First-principles data

catangasite (Ca$_3$Ga$_3$TaSi$_2$O$_{14}$) by MS2 -> unit-cell parameter a 8.099 Å, cell length c 4.987 Å; vs experimental value: a = 8.107, c = 4.982 Å (single crystal, single-crystal X-ray diffraction)
L12 Cu3Au in Pm-3m by LAK -> formation energy per atom -0.03 eV atom⁻¹; vs experimental value: formation enthalpy -26.8 kJ/mol (L12)
ZnTe by B3LYP (remark: of the electrons alone, at long wavelengths) -> index of refraction 2.76, birefringence 0.000; vs experimental value: refractive index 2.93 (cubic, point group -43m, single crystal, at 690 nm)
tetragonal YCrO$_4$ in I4$_1$/amd, No. 141 by PBE+D3 (remark: D3 may have made this false) -> net magnetization 0.17 μB/atom
triclinic CsCuS$_6$ in P$\bar{1}$, No. 2 by vdW-DF2 -> computed direct band gap 0.93 eV; vs experimental value: band gap 2.2 eV
cubic PbF$_2$ in Fm$\bar{3}$m, No. 225 by LAK -> bulk elastic modulus 75 GPa; vs experimental value: bulk modulus 64 GPa (neutron diffraction under pressure)
Na7Co2O6 in C2/c by vdW-DF2 -> computed energy band gap 0.00 eV
chalcopyrite CdSiP$_2$ by r²SCAN-L -> V/N 21.3 Å³ per atom
cubic Li$_2$ZnGe in F$\bar{4}$3m, No. 216 by PBE+D3 -> formation energy per atom -0.40 eV atom⁻¹
cubic CdSc$_2$S$_4$ in Fd$\bar{3}$m, No. 227, at the r²SCAN equilibrium geometry by G₀W₀@HSE06 -> computed energy band gap 2.66 eV; vs experimental value: optical gap 2.3 eV (spinel, optical absorption)
ω-WB$_2$ by LAK -> elastic stiffness coefficient c$_{33}$ 685 GPa, elastic stiffness coefficient c$_{44}$ 226 GPa, elastic stiffness coefficient c$_{66}$ 238 GPa
AgAuTe4 in P2/c by PBE (remark: the same as without the splitting, since it is a metal in PBE) -> ω$_{max}$(Γ) with LO-TO splitting 163 1/cm
wurtzite ZnO in P63mc, on the r2SCAN structure by B3LYP -> computed energy band gap 2.88 eV; vs experimental value: band gap 3.37 eV (wurtzite)
tetragonal TlS in I4/mcm, No. 140 by vdW-DF2 -> computed direct band gap 1.07 eV; vs experimental value: TlS (TlS II, α-NaFeO2 type, R-3m): optical gap 1.0 eV (298 K, high-pressure phase retained at ambient pressure, uncertainty 0.1 eV, optical absorption)
triclinic AgPd(IO$_3$)$_3$ in P$\bar{1}$, No. 2 by AM05 (remark: it relaxed far from the starting structure) -> V/N 16.6 Å³ per atom; vs experimental value: volume 15.61 Å³/atom (173 K, diffraction)
monoclinic CuCd(SeO$_3$)$_2$ in P2$_1$/c, No. 14 by vdW-DF-cx -> V/N 14.1 Å³ per atom; vs experimental value: volume 14.13 Å³/atom (293 K, diffraction)
orthorhombic InBr in Cmcm, No. 63 by r²SCAN+D4 -> computed direct band gap 1.53 eV; vs experimental value: smallest direct gap 2.33 eV (2 K, polarised reflection)
monoclinic K$_3$Ta$_2$AsSe$_{11}$ in Cc, No. 9 by BLYP (remark: it relaxed far from the starting structure) -> computed energy band gap 1.25 eV
trigonal Li$_2$ZrF$_6$ by PBE+D3 (remark: without LO-TO splitting) -> ω$_{max}$(Γ) 565 1/cm
zinc-blende CdS by AM05 -> elastic stiffness coefficient c$_{33}$ 72.4 GPa, elastic stiffness coefficient c$_{44}$ 27.7 GPa, elastic stiffness coefficient c$_{66}$ 27.7 GPa
orthorhombic Ba$_2$SiO$_4$ in Pnma, No. 62, at the r²SCAN equilibrium geometry by DD-RSH-CAM with spin-orbit coupling -> computed energy band gap 8.17 eV
orthorhombic SnSe in Pnma, No. 62 by vdW-DF3-opt2 -> isotropic shear modulus 19.6 GPa, polycrystalline Young's modulus E 48.7 GPa, Poisson's ratio (polycrystalline average) 0.245, elastic stiffness coefficient c$_{11}$ 63.5 GPa, elastic stiffness coefficient c$_{12}$ 11.7 GPa, elastic stiffness coefficient c$_{13}$ 14.9 GPa; vs experimental value: shear modulus 16 GPa (α), Young's modulus 39 GPa (α), Poisson's ratio 0.22 (α)
TiOBr in Pmmn by PBEsol -> net magnetization 0.00 μB/atom
Be2SiO4 in R-3 by vdW-DF2 -> unit-cell parameter a 12.661 Å, cell length c 8.393 Å; vs experimental value: a = 12.472, c = 8.252 Å (phenacite)